{"compound": "ordered Mg0.8Cd0.2Te", "space_group": "P3m1", "method": "G0W0@r2SCAN", "theoretical G₀W₀ quasiparticle gap to which the spectrum is aligned [eV]": 3.00, "theoretical G0W0 band gap [eV]": 3.00}
{"compound": "BaCd4Ge2", "space_group": "Cmmm", "method": "anisotropic Eliashberg theory in r2SCAN", "anisotropic Eliashberg T_c (r2SCAN, with any spin-orbit correction) [K]": 0.2}
{"compound": "TbMnSi", "space_group": "Pnma", "method": "Meep, on r2SCAN", "dense-line contrast of the mask [%]": 94.5, "mask-induced best-focus difference between two pitches [nm]": 7.1}
{"compound": "Bi2Sb2Te3Se3", "space_group": "R3m", "system": "plane: (1 0 1), donors: 5, acceptors: 5, bias: 0.3, share: 50", "method": "HSE06's form (at 50% exact exchange) with spin-orbit coupling, on the junction's k-mesh", "theoretical E_g of the junction material (with SOC) [eV]": 0.18}
{"compound": "SbAsSe3", "space_group": "Pnma", "method": "hybrid DFT (HSE06)", "p-type Fermi surface complexity factor calculated with the HSE06 hybrid functional": 3.1, "smallest eigenvalue of the HSE06 hole effective mass tensor [mₑ]": 0.39, "HSE06 hole effective mass along the heaviest direction [mₑ]": 0.57, "minimum vertical separation between the two highest valence bands near the VBM (HSE06) [eV]": 0.00, "assured hole complexity factor calculated with the HSE06 hybrid functional": 1.8, "assured m*_DOS,h (HSE06) [mₑ]": 0.70}
{"compound": "thallium(I) trithiocarbonate", "space_group": "C2/c", "method": "hybrid DFT (HSE06)", "theoretical smallest valence-to-conduction band separation at the same k-point [eV]": 2.88, "theoretical electronic band gap E_g with SOC included [eV]": 2.64, "density [g/cm³]": 4.70, "energy relative to competing phases [meV per atom]": 91}
{"compound": "MgHg2Cd2Te5", "space_group": "I-4m2", "method": "r2SCAN+rVV10", "shear modulus G [GPa]": 13, "E [GPa]": 36}
{"compound": "tricalcium aluminate", "space_group": "R3", "method": "DFT (r2SCAN)", "volume [Å^3/atom]": 13.8, "measured": "Ca3Al2O6 (Pm-3m): volume 13.43 Å³/atom (diffraction)"}
{"compound": "potassium tetraselenoantimonate", "space_group": "R3c", "method": "r2SCAN+rVV10", "shear modulus G [GPa]": 6, "E [GPa]": 17}
{"compound": "cristobalite-type BPO4", "space_group": "I-4", "method": "r2SCAN0, of the electrons alone, at long wavelengths", "Δn": 0.005, "index of refraction (n)": 1.556, "measured": "size of the birefringence 0.0056 (at 589 nm), refractive index 1.597 (high-cristobalite type, at 589 nm, mean index)"}
{"compound": "La2InN", "space_group": "Cmcm", "method": "DFT (PBEsol)", "shear modulus G [GPa]": 33, "E [GPa]": 87}
{"compound": "rock-salt zirconium carbide", "method": "DFT (PBEsol)", "intrinsic (phonon-limited) resistivity along the easy transport direction at room temperature [μΩ cm]": 16.08, "ρ_max/ρ_min over crystal directions": 1.00, "Ziman resistivity ρ_e-ph at T = 77 K [μΩ cm]": 0.79, "relative temperature coefficient of the electron-phonon resistivity, d(ln ρ)/dT, at room temperature [% per K]": 0.515, "Drude scattering time τ at room temperature [fs]": 29.6, "ħω_p (PBEsol) [eV]": 3.21}
{"compound": "manganese orthotellurate", "space_group": "R-3", "method": "r2SCAN+U", "net magnetization [μB per atom]": 0.00}
{"compound": "Y3Cu5", "space_group": "Cmcm", "method": "r2SCAN, at 300 K with vibrations", "V(300 K) from r2SCAN with phonon contributions [Å^3/atom]": 19.04}
{"compound": "eta-W4Co2C", "method": "DFT (r2SCAN)", "shear modulus G [GPa]": 160, "E [GPa]": 411}
{"compound": "Co5Ni3", "space_group": "Cmmm", "method": "r2SCAN, from the optical spectrum", "Drude plasma frequency [eV]": 6.82}